Calculations on Fe6MnV (space group Pm-3) with r2SCAN yield a bare intraband plasma frequency ħω_p of 3.34 eV, a lowest plasmon energy of 11.64 eV, a solar energy absorption of an opaque layer of 41 %, a light transmittance τv of a 10 nm layer of 17 % and an average interband contribution to Im(ε) in the 800–2500 nm range of 39.

With r²SCAN+U, we obtain for BaCu(CO3)F2 (space group P63/m) an avg. spin mag. moment per Cu (own + induced) of 1 Bohr magnetons.

Calculations on K5RbI6 (space group C2/m) with r²SCAN+rVV10 yield a ΔE_hull of 1 meV/atom, a cohesive energy of 2.88 eV atom⁻¹, a volumetric mass density of 3.28 g/cc and an energy of formation including the spin-orbit interaction of -1.681 eV atom⁻¹.

With r²SCAN+SOC, we obtain for SnRaNa2S4 (space group I-42m) a valence-band spin splitting Δv of 5 meV, a spin-splitting parameter α of the valence band of 0.11 eV Å and a conduction band spin-splitting energy of 0.00 meV.

With r2SCAN, we obtain for niobium monoarsenide (NbAs) (space group Pnma) an interband part of Im ε(ω) at a photon energy of 3 eV of 15 and an interband part of Im ε(ω) at a photon energy of 5 eV of 14.

With r2SCAN, we obtain for RbCl2F8 (space group C2/m) an electric field gradient Vzz at Rb of -1.75 ×10²¹ V/m², an EFG asymmetry parameter η at the Rb site of 0.18, a Rb quadrupolar coupling constant CQ (absolute value) of 5.66 MHz, a highest NQR transition frequency for Rb of 2.84 MHz, an electric field gradient Vzz at Cl of -59.3 ×10²¹ V/m² and an EFG asymmetry parameter η at the Cl site of 0.00.

Calculations on βII-lithium cobalt orthosilicate with r²SCAN+U yield a Si–O nearest-neighbor distance of 1.64 Å, a Li–O nearest-neighbor distance of 1.93 Å and a Co–O nearest-neighbor distance of 1.98 Å.

Calculations on SnBaP (space group P4/nmm) with r²SCAN+rVV10 yield a number of electrons in occupied 5p states per Ba atom of 6.0, a normalized first moment of the occupied Ba 5p projected density of states about EF of -13.15 eV, a number of electrons in occupied 5s states per Sn atom of 1.6, a normalized first moment of the occupied Sn 5s projected density of states about EF of -7.06 eV, a number of electrons in occupied 5p states per Sn atom of 2.5 and a number of electrons in occupied 3p states per P atom of 4.5.

Calculations on Y3Cu2Ga7 (space group Cmmm) with r2SCAN yield a ratio of absorption cross-section to particle volume for a small sphere suspended in water at wavelengths of 400 to 700 nm of 16 μm²/μm³ and a ratio of absorption cross-section to particle volume for a small sphere suspended in water at wavelengths of 700 to 1350 nm of 4.6 μm²/μm³.

Calculations on Zr6C4Sb (space group Cmcm) with r2SCAN yield a mean Bader effective charge QB of Zr of 1.68 e, a mean Bader effective charge QB of C of -2.12 e and a mean Bader effective charge QB of Sb of -1.59 e.

Calculations on IrSm2NaO6 (space group P2_1/c) with r2SCAN yield an electron effective mass along b of 1.5 m0, an electron mass 9° off the c-axis of 15 m0 and a conduction-band effective mass 9° off the bc-plane normal of 29 m0.

Calculations on Pu(BH4)2 (space group R-3m) with r2SCAN yield a ratio of absorption cross-section to particle volume for a small sphere suspended in water at wavelengths of 400 to 700 nm of 7.7 μm²/μm³ and a ratio of absorption cross-section to particle volume for a small sphere suspended in water at wavelengths of 700 to 1350 nm of 11 μm²/μm³.

With r2SCAN, we obtain for Hf5Si3 (space group I4/mcm) a Fermi-level DOS including spin-orbit effects of 0.97 per eV per atom and an E_coh with spin-orbit coupling of 6.25 eV atom⁻¹.

With r2SCAN, we obtain for Yb2Ba3O5Cl2 (space group I4/mmm) a magnetic moment per atom of 0.0 μB per atom.

Calculations on Al3Ba8 (space group P-1) with r2SCAN yield a Ba–Al nearest-neighbor distance of 3.51 Å.

With r²SCAN+rVV10, we obtain for C14H14CuN4O6 (space group P-1) a site-resolved magnetic moment (Cu) of 0.70 Bohr magnetons.

With r²SCAN+rVV10, we obtain for Ba4AsI2Cl (space group P2/m) a number of electrons in occupied 5p states per Ba atom of 6.0, a normalized first moment of the occupied Ba 5p projected density of states about EF of -14.88 eV, a number of electrons in occupied 4s states per As atom of 1.8, a normalized first moment of the occupied As 4s projected density of states about EF of -10.16 eV, a number of electrons in occupied 4p states per As atom of 5.0 and a normalized first moment of the occupied As 4p projected density of states about EF of -2.30 eV.

With r2SCAN, we obtain for MgPtAl4 (space group Cmcm) a reflection dip wavelength λ_dip of 700 nm and a reflectivity at the dip of 66 %.

With r2SCAN, we obtain for In4Pd5Mn (space group P4/mmm) a spectral width of the hyperbolic regime of 0.00 eV and an average interband contribution to Im(ε) in the 800–2500 nm range of 20.

Calculations on barium holmium niobate (Ba2HoNbO6) (space group Fm-3m) with r2SCAN yield a mean Bader effective charge QB of Ba of 1.59 e, a mean Bader effective charge QB of Ho of 2.16 e, a mean Bader effective charge QB of Nb of 2.87 e and a mean Bader effective charge QB of O of -1.37 e.

With r2SCAN, we obtain for Zn6Au6Ca (space group Immm) an interband part of Im ε(ω) at a photon energy of 0.5 eV of 121, an interband part of Im ε(ω) at a photon energy of 0.75 eV of 92, an interband part of Im ε(ω) at a photon energy of 1 eV of 62, an interband part of Im ε(ω) at a photon energy of 1.25 eV of 40, an interband part of Im ε(ω) at a photon energy of 1.5 eV of 26 and an interband part of Im ε(ω) at a photon energy of 2 eV of 16.

Calculations on Zn2SrBa (space group P4/mmm) with r2SCAN yield an electric field gradient Vzz at Ba of -2.34 ×10²¹ V/m², an EFG asymmetry parameter η at the Ba site of 0.00, a Ba quadrupolar coupling constant CQ (absolute value) of 13.3 MHz, a highest NQR transition frequency for Ba of 6.67 MHz, an electric field gradient Vzz at Sr of 1.42 ×10²¹ V/m² and an EFG asymmetry parameter η at the Sr site of 0.00.

Calculations on Sr3AlSn3 (space group C2/m) with r2SCAN yield an Al–Sn nearest-neighbor distance of 2.79 Å, a nearest-neighbour spacing d(Sn–Sn) of 2.96 Å and a Sr–Sn nearest-neighbor distance of 3.25 Å.

Calculations on Zn3Au4AgLa2 (space group P-4m2) with r2SCAN yield a calculated band gap Eg of 0.0 eV.

With r2SCAN, we obtain for Al9Pt3Mg2 (space group Cmcm) an electric field gradient Vzz at Mg of 0.36 ×10²¹ V/m², an EFG asymmetry parameter η at the Mg site of 0.40, a Mg quadrupolar coupling constant CQ (absolute value) of 1.73 MHz and a highest NQR transition frequency for Mg of 0.505 MHz.

With r²SCAN+rVV10, we obtain for In3Tl5Se8 (space group P-42m) an average volume per atom of 28 Å3/atom.

With r2SCAN, we obtain for V3Te4 (space group C2/m) a mean Bader effective charge QB of V of 1.13 e and a mean Bader effective charge QB of Te of -0.84 e.

With r2SCAN, we obtain for Sn4PdRh (space group P4/mmm) a number of electrons in occupied 5p states per Sn atom of 2.5 and a normalized first moment of the occupied Sn 5p projected density of states about EF of -3.65 eV.

Calculations on Ni19Ge12 (space group C2) with r2SCAN yield a bulk modulus K of 172 GPa.

Calculations on recoil-free γ-ray resonance absorption by neptunium-237 in NpLi7S6 (space group R3) with r2SCAN yield a δ(Np) relative to NpAl2 of -21 mm/s.

Calculations on high-temperature cubic SnNi3 with r2SCAN yield a calculated band gap Eg of 0.0 eV. In experiments on SnNi3 (P63/mmc), the band gap is 0 eV (metallic, no gap).

With r2SCAN, we obtain for Zn4Pt3 (space group R-3m) (remark: metallic, and in good metals electrons carry most of the heat) a bulk modulus divided by modulus of rigidity of 4.45, a longitudinal sound velocity of 3.93 km s⁻¹, a transverse sound velocity of 1.63 km s⁻¹, a mean sound velocity vm of 1.85 km s⁻¹, a ΘD of 221 K and a minimum lattice thermal conductivity κ_min of 0.65 W/m-K.